First-principles data

hexagonal Ta3MoTe8 (P-6m2) by optB88-vdW → volume per atom 28.5 A^3/atom
trigonal tellurium (P3121), +1.6% biaxial strain in the (0001) plane by r2SCAN+D3(BJ)-ATM → frequency of the lowest Γ-point optical mode (negative values denote imaginary frequencies) 85.12 cm⁻¹
monoclinic GeSSe (C2) by r²SCAN → mean distance d_avg of the 6 nearest atoms from the Ge site 2.492 Å
trigonal Ge2VBiS5 (P3m1), at 6 GPa by r2SCAN+rVV10 → magnetic moment per atom 0.22 μB/atom
tetragonal ZrWTe8 (P422), +0.8% uniaxial strain along [110] by DFT-LDA → density of states N(E) averaged over approximately E_F ± 0.2 eV 0.277 states/eV per atom
ZrNbN2 (P-6m2), +3% uniaxial strain along [11-20] by PET-OMat-S (machine-learned potential) → frequency of the lowest Γ-point optical mode (negative values denote imaginary frequencies) 146.6 cm⁻¹
rhombohedral CdPtH6 (R-3), at 3 GPa by GGA-PBEsol → change in cell volume -7.017 %
cubic cesium calcium hydride (Pm-3m), +2% biaxial strain in the (111) plane by CHGNet 0.3.0 (machine-learned potential) → volume per atom 20.1 A^3/atom
Ag2BiAsSnS6 (P312) by r²SCAN → mass density 5.565 g/cm³, mean nearest-neighbour (NN) spacing 2.666 Å, lattice constant a 6.544 Å, c-axis length 6.523 Å, mean distance d_avg of the 11 nearest atoms from the Ag site 3.156 Å
InNbO4 (Cmmm), +2% biaxial strain in the (001) plane by GW (G0W0 from LDA) → computed bandgap 3.31 eV
spinel MgRh2O4 (Fd-3m), -3% uniaxial strain along [001] by HSE06@PBE (remark: doubtful: the step to a band edge, which was taken from another method's bands, may not hold here) → computed minimum vertical band gap 2.849 eV
Ta3AlC2 MAX phase by r²SCAN → lattice constant a 3.091 Å, c-axis length 19.20 Å, mass density 12.42 g/cm³, mean nearest-neighbour (NN) spacing 2.303 Å [measured: a = 3.09, c = 19.135 Å (293 K, diffraction), density 12.2 g/cm³ (theoretical density from lattice parameters)]
orthorhombic AgSb2Au (Cmmm) by DFT-LDA → volume per atom 21.4 A^3/atom
MnFePtCo5 (Pmmm), -2% uniaxial strain along [010] by GGA-PBE → magnetic moment per atom 1.76 μB/atom
tetragonal HgInGaTe4 (I-4), +0.75% biaxial strain in the (001) plane by PET-OMAD-S (machine-learned potential) → volume per atom 33.4 A^3/atom
monoclinic silica (C2) by non-SCC DFTB (tight binding) → volume per atom 16.2 A^3/atom [measured: SiO2 (P3121): volume 12.62 Å³/atom (diffraction)]
PtP2 (P-3m1) by GGA-PBE → computed bandgap 0.00 eV
orthorhombic Ge2N2O (Cmc21), -1.2% biaxial strain in the (100) plane by GGA-PBEsol → lattice constant a 9.420 Å, unit-cell parameter b 5.726 Å, c-axis length 5.081 Å, mass density 4.587 g/cm³, mean nearest-neighbour (NN) spacing 1.802 Å, shortest O–neighbor distance in the first coordination shell 1.782 Å [measured: Ge2N2O (Cmc21): a = 9.312, b = 5.755, c = 5.105 Å (time-of-flight neutron diffraction, on the paper's own axes)]
Pb2NbSnO6 (Pmm2) by GGA-PBEsol → volume per atom 13.8 A^3/atom
rhombohedral Mn2PBr (R3m) by GGA-PBEsol (remark: doubtful) → density of states N(E) averaged over approximately E_F ± 0.2 eV 0.498 states/eV per atom, degree of spin polarisation around E_F -27.92 %
cubic aluminum phosphide, +2.4% uniaxial strain along [110] by GW (G0W0 from PBE) → computed minimum vertical band gap 3.739 eV [measured: unstrained AlP (F-43m): smallest direct gap 3.62 eV (experimental value from Madelung's handbook)]
Pb2SbTaO6 (Fm-3m) by optB88-vdW (remark: doubtful: the gap is so narrow that the bands may be crossed or inverted) → computed minimum vertical band gap 0.371 eV
RbNaBeF4 (P63), on the lattice of KNaBeF4 by r²SCAN → conduction-band effective mass 0.62 m0
orthorhombic ordered Ge0.5Si0.5O2 (C2221), -1% uniaxial strain along [001] by GGA-PBE → total energy per atom referenced to zero strain 0.365 meV atom⁻¹, tension-positive uniaxial stress -0.444 GPa
Ba3ZrTi2O9 (Cmm2), +1.6% biaxial strain in the (100) plane by r²SCAN → lattice constant a 5.670 Å, unit-cell parameter b 17.44 Å, c-axis length 4.238 Å, mass density 5.889 g/cm³, mean nearest-neighbour (NN) spacing 2.125 Å, shortest Zr–neighbor distance in the first coordination shell 2.093 Å
CrAlO2Cl2 (Pmm2) by SCAN → magnetic moment per atom 0.50 μB/atom
orthorhombic TaTiN2 (Imm2) by MACE-MPA-0 (machine-learned potential) → K_0 329 GPa
orthorhombic ordered Cd0.5Hg0.5S0.5Te0.5 (Pmm2), +2% biaxial strain in the (001) plane by r²SCAN → total energy per atom referenced to zero strain 2.869 meV atom⁻¹, mean in-plane stress σ_∥ (positive = tensile) 0.790 GPa
tetragonal HfZn2Al (P4/mmm) by GGA-PBEsol → formation enthalpy -0.34 eV/atom
cubic CaCu5 (F-43m), on the lattice of CaAu5 by GGA-PBE → mean nearest-neighbour (NN) spacing 2.901 Å, mean first-shell distance ⟨R⟩ for the Cu site 2.984 Å
Hg6ZnSeTe6 (R3m), -1% biaxial strain in the (0001) plane by PET-OMAD-S (machine-learned potential) → volume per atom 32.4 A^3/atom
CuGaS2 (P4/mmm), -2.4% uniaxial strain along [001] by r2SCAN+rVV10 → density of states N(E) averaged over approximately E_F ± 0.2 eV 0.344 states/eV per atom, mean Fermi velocity ⟨v_F⟩ 7.035 10⁵ m/s, total energy per atom referenced to zero strain 5.467 meV atom⁻¹, tension-positive uniaxial stress -4.774 GPa